Simulation summary

Cr5Mo2 (I4/mmm, no. 139) was studied in revTPSS, where its calculated energy band gap equals 0.0 eV.

Ag2HgPbS2Te2 (C2) was studied in DFT (LDA), where its calculated energy band gap equals 0.0 eV.

As measured, TlGaTe2 (I4/mcm) has a band gap of 0.84 eV (thermal gap from electrical transport). Within WC, TlGaTe2 (Ama2) is found to have a calculated energy band gap of 0.7 eV.

Within DFT-PBEsol, Zn3S2Se (R3m) is found to have a calculated energy band gap of 1.6 eV.

InGe3O6H3 (R3m) was studied in DFT (LDA), where its calculated energy band gap equals 2.2 eV.

Cu2CdSiTe4 (Ama2, no. 40) was studied in r2SCAN0, where its calculated energy band gap equals 2.0 eV.

C6N4 (P2_1/c, no. 14) (+0.8% biaxial strain in the (010) plane) was studied in HSE06+D3(BJ), where its calculated energy band gap equals 3.0 eV.

EuCuTeF (P4/nmm, no. 129) was studied in B3PW91, where its calculated energy band gap equals 2.3 eV.

RuCo2GeSi2 (Amm2) (-1% uniaxial strain along [001]) was studied in DFT (r2SCAN), where its calculated energy band gap equals 0.0 eV.

Within DD-RSH-CAM, KSrP (P4/nmm) is found to have a calculated energy band gap of 2.0 eV.

Within HISS, Sr2Te3 (P-1, no. 2) (on the lattice of Sr2Se3) is found to have a calculated energy band gap of 1.0 eV.

InSbSe2 (C2/m, no. 12) was studied in DFT (r2SCAN), where its calculated energy band gap equals 0.4 eV.